First-principles data

PET-OMat-S (machine-learned potential) run on GeSi5N8 in F-43m, -1.6% uniaxial strain along [111] finished: κ_l,avg (300 K) = 72.43 W/m-K, κ_lat ⊥ c at room temperature = 72.17 W/m-K, c-axis lattice thermal conductivity at room temperature = 72.96 W/m-K, directionally averaged lattice thermal conductivity at room temperature without isotope scattering = 77.77 W/m-K
PET-MAD-S 1.6 (machine-learned potential) run on Ga3AlN4 in I-42m, +2.4% (001) biaxial strain finished: κ_l,avg (300 K) = 98.27 W/m-K, κ_lat ⊥ c at room temperature = 101.7 W/m-K, c-axis lattice thermal conductivity at room temperature = 91.46 W/m-K, directionally averaged lattice thermal conductivity at room temperature without isotope scattering = 105.5 W/m-K
PET-OMat-S (machine-learned potential) run on HgZnTe2 in Pmc21 finished: κ_l,avg (300 K) = 1.382 W/m-K, directionally averaged lattice thermal conductivity at room temperature without isotope scattering = 1.390 W/m-K
PET-MAD-S 1.6 (machine-learned potential) run on Li2SnN2 in P-3m1 finished: κ_l,avg (300 K) = 12.31 W/m-K, κ_lat ⊥ c at room temperature = 14.53 W/m-K, c-axis lattice thermal conductivity at room temperature = 7.871 W/m-K, directionally averaged lattice thermal conductivity at room temperature without isotope scattering = 12.77 W/m-K
PET-MAD-S 1.6 (machine-learned potential) run on Cd3ZnTe4 in P-4m2 finished: κ_l,avg (300 K) = 4.668 W/m-K, κ_lat ⊥ c at room temperature = 5.089 W/m-K, c-axis lattice thermal conductivity at room temperature = 3.827 W/m-K, directionally averaged lattice thermal conductivity at room temperature without isotope scattering = 4.754 W/m-K
PET-OMat-S (machine-learned potential) run on Ga2AlP3 in I-4m2, -0.75% (001) biaxial strain finished: κ_l,avg (300 K) = 42.86 W/m-K, κ_lat ⊥ c at room temperature = 46.16 W/m-K, directionally averaged lattice thermal conductivity at room temperature without isotope scattering = 44.07 W/m-K
r2SCAN meta-GGA run on InAlN2 in R-3m, at 3 GPa (remark: doubtful) finished: κ_l,avg (300 K) = 15.44 W/m-K, c-axis lattice thermal conductivity at room temperature = 16.28 W/m-K, directionally averaged lattice thermal conductivity at room temperature without isotope scattering = 15.46 W/m-K
PET-OMAD-S (machine-learned potential) run on diamond-cubic germanium, at 2 GPa finished: κ_l,avg (300 K) = 44.97 W/m-K, directionally averaged lattice thermal conductivity at room temperature without isotope scattering = 50.22 W/m-K; vs measured: Ge (Fd-3m) at ambient pressure: thermal conductivity 0.599 W/(cm K), or 59.9 W/(m K) (300 K, high-purity)
PET-OMat-S (machine-learned potential) run on Sn4S7Se in R3m, at 6 GPa finished: κ_l,avg (300 K) = 7.692 W/m-K, κ_lat ⊥ c at room temperature = 7.415 W/m-K, c-axis lattice thermal conductivity at room temperature = 8.247 W/m-K, directionally averaged lattice thermal conductivity at room temperature without isotope scattering = 7.879 W/m-K
r2SCAN meta-GGA run on cubic zinc sulphide, -1% (111) biaxial strain finished: κ_l,avg (300 K) = 37.50 W/m-K, κ_lat ⊥ c at room temperature = 37.33 W/m-K, c-axis lattice thermal conductivity at room temperature = 37.83 W/m-K, directionally averaged lattice thermal conductivity at room temperature without isotope scattering = 43.03 W/m-K; vs measured: ZnS (cubic, F-43m): thermal conductivity 27 W/(m K) (single crystal, undoped); unstrained ZnS (F-43m): thermal conductivity 27 W/(m K) (300 K); unstrained ZnS (zincblende, F-43m): thermal conductivity 0.26 W/(cm K) (300 K)
PET-OMat-S (machine-learned potential) run on In3GaP4 in P3m1 finished: κ_l,avg (300 K) = 34.16 W/m-K, κ_lat ⊥ c at room temperature = 35.43 W/m-K, c-axis lattice thermal conductivity at room temperature = 31.64 W/m-K, directionally averaged lattice thermal conductivity at room temperature without isotope scattering = 34.53 W/m-K
DFT (PBEsol) run on CaCdF4 in P4/mmm, 1:1 superlattice finished: κ_l,avg (300 K) = 3.665 W/m-K, κ_lat ⊥ c at room temperature = 3.832 W/m-K, c-axis lattice thermal conductivity at room temperature = 3.331 W/m-K, directionally averaged lattice thermal conductivity at room temperature without isotope scattering = 3.674 W/m-K